Calculated properties

In experiments on unstrained B6O (R-3m), the volume is 7.34 Å³/atom (diffraction). At the PBEsol+D3(BJ) level, rhombohedral B$_6$O (No. 166) (uniaxially strained by +1.6% along [1$\bar{1}$00]) shows an average volume per atom of 7.3 Å³ per atom. At the MACE-MPA-0 (machine-learned potential) level, RhCuAl2 (Fm-3m) shows a bulk modulus B of 166 GPa. According to DFT (PBEsol), monoclinic IrCoNi$_2$Si$_4$ (No. 6) ((001)-plane biaxial strain: -3%) has an average volume per atom of 12.0 Å³ per atom. According to MACE-MPA-0 (machine-learned potential), Ga-I (uniaxial strain ∥ [010]: -2.4%, transverse dimensions constant) has a total energy per atom referenced to zero strain of 3.067 meV per atom and a tension-positive uniaxial stress of -2.062 GPa. At the PBE+D3(BJ) level, matlockite-type SrFBr shows an average volume per atom of 22.0 Å³ per atom. According to SCAN, h-BN (No. 194) (uniaxially strained by -0.8% along [11$\bar{2}$0]) has an electron effective mass of 0.53 m₀. At the DFT (PBE) level, tetragonal Pb$_2$CGe (No. 115) (applied [001]–[100] shear of +1.5%) shows an avg. NN distance r$_{NN}$ of 2.484 Å, a shortest C–X distance (X in the first shell) of 2.401 Å and a longest C bond length in the first coordination shell of 2.410 Å. Measurements on unstrained ZnGa2Se4 (defect chalcopyrite, I-4) find a band gap of 2.2 eV (298 K, approximate). According to DFT-LDA, defect chalcopyrite ZnGa$_2$Se$_4$ ((001)-plane biaxial strain: +2%) has a theoretical E$_{gap}$ of 1.38 eV.